Computed values

According to GGA-PBEsol, Ta2O5 [Cmmm] (biaxial ε_∥ = -2%, (100) plane) has a calculated min. direct gap of 2.723 eV. Experimentally, unstrained Ta2O5 (Amm2) has a band gap of 4.0 eV (powder, diffuse reflectance).
At the DFT-LDA level, InGaAl2N4 [P-42m] (+3% biaxial strain in the (100) plane) shows a calculated min. direct gap of 1.791 eV.
According to GGA-PBE, MoTiLi2O6 [R3] (at the lattice parameters of Li2SnMoO6) has a calculated min. direct gap of 2.772 eV.
According to HSEsol, ordered W0.5Mo0.5Se2 [Pmmn] (biaxial ε_∥ = +1%, (010) plane) has a calculated min. direct gap of 1.647 eV. When unstrained W0.5Mo0.5Se2 (alloy, P63/mmc) is measured, the smallest direct gap is 1.6 eV (80 K, reflectance).
At the GW (G₀W₀@PBEsol) level, zincblende Si0.5Ge0.5 (biaxial ε_∥ = +1.2%, (110) plane) shows a calculated min. direct gap of 2.212 eV.
At the DFT-LDA level, 2H-Si shows a calculated min. direct gap of 1.079 eV. Experiment gives Si (diamond, Fd-3m) a smallest direct gap of 3.4 eV (approximate).
At the HSE level, hexagonal BN shows a calculated min. direct gap of 4.838 eV. Measurements on BN (hexagonal (layered), P63/mmc) find a smallest direct gap of 6.42 eV (film, 300 K, photocurrent excitation spectroscopy).
According to HSE, a 2D sheet of TiHf2S5Se (at the lattice parameters of Hf2ZrS5Se) has a calculated min. direct gap of 1.430 eV.